DFT results

gallium aluminum arsenide (GaAl₃As₄) [Amm2, #38], +2.4% biaxial strain in the (100) plane
functional: HSE06@PBE
computed smallest valence-to-conduction band gap at the same k-point: 1.545 eV
experimental value: unstrained Ga0.25Al0.75As (alloy, F-43m): smallest direct gap 2.42 eV (300 K, Schottky barrier photoresponse)

In2AuAlSb4 [P-4m2]
functional: MACE-MPA-0 (machine-learned potential)
elastic stiffness coefficient c44: 18.12 GPa
ν (Hill average): 0.361
longitudinal sound velocity vl (polycrystalline): 3.256 km s⁻¹
aggregate shear-wave velocity VS: 1.519 km s⁻¹
Debye temperature ΘD from the average sound velocity: 159.0 K

SnSe2 [Ibam], +0.5% uniaxial strain along [100]
functional: PET-OMAD-S+D3(BJ) (machine-learned potential)
atomic volume: 28 Å³ per atom
experimental value: unstrained SnSe2 (P-3m1): volume 25.74 Å³/atom (diffraction)

GeHfSi₃Zr₃ [Pm, #6]
functional: MACE-MPA-0 (machine-learned potential)
remark: without LO-TO splitting
highest Γ-point phonon frequency: 352 cm-1

fct FePt
functional: DFT (LDA)
computed energy gap: 0.0 eV

rubidium nickel telluride (Rb₂NiTe₂) [Immm, #71]
functional: r²SCAN+rVV10
frequency of the lowest Γ-point optical mode (negative values denote imaginary frequencies): 44.50 cm-1

MoSnSi [P3212]
functional: r²SCAN+D3(BJ)
elastic stiffness coefficient c33: 352.8 GPa
elastic stiffness coefficient c44: 111.1 GPa

C14 Laves phase TiFe2 [P63/mmc], -2.4% biaxial strain in the (0001) plane, other dimensions held
functional: RPBE
remark: doubtful
density of states N(E) averaged over approximately EF ± 0.4 eV: 1.109 states/eV per atom
spin polarization near EF: -8.88 %
largest atomic spin magnetic moment: 1.714 μB
energy difference ΔE with respect to the unstrained lattice: 16.94 meV atom⁻¹
mean in-plane stress (negative in compression): -8.386 GPa
experimental value: TiFe2 (P63/mmc): ordered moment 1.4 μB (for Fe, the largest, on the 6h site, at 4 K)

KFeTi2F11 [C2/m]
functional: PBE+U
atomic volume: 14 Å³ per atom

As₂STe₂ [R3m, #160]
functional: PBE+D3(BJ)
formation energy from the elements: 0.0 eV per atom

Sc₄Fe₂InAl intermetallic [Pmmm, #47], -1.2% biaxial strain in the (010) plane
functional: MACE-MPA-0 (machine-learned potential)
atomic volume: 18 Å³ per atom

niobium tungsten oxide (NbWO₄) [Cmmm, #65], +1.5% uniaxial strain along [100], other dimensions held
functional: DFT-PBEsol
mean NN distance: 2.003 angstrom
shortest bond length from W to its first coordination sphere: 1.980 angstrom
maximum first-shell bond length around tungsten: 2.036 angstrom